Computed values

| compound | symmetry | system | theory | remark | result | measured |
|---|---|---|---|---|---|---|
| melilite-type Sr2CdGe2OS6 | - | - | PBE0 | - | computed minimum direct energy gap 4.37 eV | band gap 3.13 eV (powder, 295 K, diffuse reflectance) |
| C14 ScMn2 | - | - | PET-OMat (a learned potential that was trained on PBE), at its own relaxed structure and not DFT's | - | enthalpy of formation -0.13 eV atom⁻¹ | - |
| fcc Sr | - | - | RPBE | - | volume 58.3 Å³/atom | volume 56.32 Å³/atom (diffraction) |
| rutile MnF2 | P42/mnm | - | DFT-LDA | the highest of several in any direction | Γ-point LO phonon wavenumber 490 1/cm | - |
| AlSb | - | - | rVV10 | - | computed band gap 1.06 eV | band gap 1.6 eV (300 K) |
| TlHgCl3 | Pnma | - | r2SCAN0 | - | computed band gap 4.87 eV | band gap 2.74 eV (single crystal, 292 K, optical absorption edge) |
| MnP-type CrAs | - | - | hybrid DFT (HSE06) | - | single-crystal elastic constant C33 144 GPa; single-crystal elastic constant C44 96.7 GPa; single-crystal elastic constant C66 53.3 GPa | - |
| kesterite Cu2ZnGeS4 | I-4 | - | RPBE | - | lattice parameter a 5.430 Å; c 10.767 Å | a = 5.342, c = 10.51 Å (X-ray diffraction) |
| sulvanite (Cu3VS4) | - | - | r2SCAN+D3 | the highest polar mode's | Γ-point TO mode frequency 453 1/cm | - |
| rock-salt RbCl | Fm-3m | - | DFT-LDA | of the electrons alone, at long wavelengths | optical refractive index 1.59; birefringence 0.000 | refractive index 1.49 (rocksalt, single crystal) |
| MnSn2 | I4/mcm | - | DFT (PBE) | - | volume 20.1 Å³/atom | volume 19.94 Å³/atom (157 K, diffraction) |
| V4O7 | P-1 | - | BEEF-vdW | - | compressional wave velocity vp 8.07 km/s; shear wave velocity 4.24 km/s; Debye temperature TD 645 K | Debye temperature 729 K |
| BaCuSF | P4/nmm | - | DFT (PBE) | - | enthalpy of formation -2.06 eV atom⁻¹ | - |
| LiCu3TiS4 | P-43m | r2SCAN-optimized structure | DD-r2SCANH with spin-orbit coupling | - | computed band gap 2.76 eV | band gap 2.23 eV (powder, diffuse reflectance) |
| Nd2Te3 | Pnma | - | vdW-DF-cx | - | volume 31.6 Å³/atom | volume 31.72 Å³/atom (153 K, diffraction) |
| YMnO3 | P63cm | - | r2SCANh | - | enthalpy of formation -3.05 eV atom⁻¹ | - |
| HoPO4 | I41/amd | - | r2SCAN, Reuss's bound, as under hydrostatic pressure | - | B0 152 GPa | bulk modulus 152 GPa (zircon, single crystal, 300 K, high-pressure single-crystal XRD) |
| Cr7C3 | Pnma | - | MACE-MPA-0 (a learned potential that was trained on PBE), at its own relaxed structure and not DFT's | - | enthalpy of formation -0.10 eV atom⁻¹ | formation enthalpy -149.2 kJ/mol (298 K, adiabatic oxygen combustion calorimetry) |
| K2CrO4 | Pnma | - | hybrid DFT (HSE06) | the highest of several in any direction | Γ-point LO phonon wavenumber 1020 1/cm | - |
| triclinic CuWO4 | P-1 | r2SCAN-optimized structure | r2SCAN+DMFT at 600 K, paramagnetic | - | computed band gap 2.90 eV | band gap 2.3 eV |
| YRh2 | Fd-3m | - | PET-OMat (a learned potential that was trained on PBE), at its own relaxed structure and not DFT's | - | enthalpy of formation -0.74 eV atom⁻¹ | formation enthalpy -196.2 kJ/mol (powder, direct synthesis calorimetry at 1473 K) |
| NaCl-type SrTe | - | - | rev-vdW-DF2 | - | single-crystal elastic constant C33 86.1 GPa; single-crystal elastic constant C44 15.0 GPa; single-crystal elastic constant C66 15.0 GPa | - |
| Hg3Se2Br2 | C2/m | - | DFT (PBE) | - | enthalpy of formation -0.37 eV atom⁻¹ | - |
| CaPtO3 | Cmcm | - | RPBE | - | B0 130 GPa | - |